Simulation summary

We ran SCAN on Ni2PdPt in P4/mmm and found that its net spin moment is 0.66 μ_B/atom. When N2VZr in P4/mmm is calculated with r2SCAN, the net spin moment is 0.54 μ_B/atom. We ran RPBE on CoFe4 in Fmmm and found that its net spin moment is 2.25 μ_B/atom. We ran PBE on NiPt in P2 and found that its net spin moment is 0.50 μ_B/atom. As measured, Ni0.5Pt0.5 (alloy, Fm-3m) has a saturation moment per atom of 0.22 μB (average moment per atom). When Cu2HfVO4 in P4/mmm is calculated with r2SCAN, the net spin moment is 0.32 μ_B/atom. When hexagonal MnNiGe in P63/mmc (-3% biaxial strain in the (0001) plane, other dimensions held) is calculated with LDA, the net spin moment is 0.81 μ_B/atom. We ran PBE on MnPtGe in P-62m and found that its net spin moment is 1.11 μ_B/atom. In the lab, MnPtGe (P-62c) shows a saturation moment per atom of 1.1 μB (powder, 1.8 K, SQUID magnetometry). When an ultrathin sheet of SbTe4V (uniaxial ΔL/L0 = -1.5% along the in-plane direction orthogonal to a shortest lattice vector) is calculated with PBE, the net spin moment is 0.19 μ_B/atom. When CoNiO2 in P4/mmm is calculated with HSE06 (remark: not the ground state), the net spin moment is 1.25 μ_B/atom. When PtFeCoNi in Pmm2 is calculated with r2SCAN, the net spin moment is 1.48 μ_B/atom. When Fe0.25Co0.25Ni0.25Pt0.25 (alloy, Fm-3m) is measured, the saturation moment per atom is 1.456 μB (50 K, isothermal magnetization curve). When cubic BaMnO3 is calculated with PBE, the net spin moment is 0.00 μ_B/atom. We ran PBE+U on Na4O12Ti3V2 in P-3 and found that its net spin moment is 0.10 μ_B/atom. When Co2NiPt in Pmmm (same cell size and shape as Co2PtPd) is calculated with PBE, the net spin moment is 1.20 μ_B/atom. When LiFe2Tl in P63/mmc is calculated with PBE, the net spin moment is 1.18 μ_B/atom. When NiPdSi in F-43m (same cell size and shape as PtPdSi) is calculated with PBEsol, the net spin moment is 0.00 μ_B/atom. When CoRu3 in Pmm2 (same cell size and shape as Ru3Rh) is calculated with revTPSS, the net spin moment is 0.20 μ_B/atom.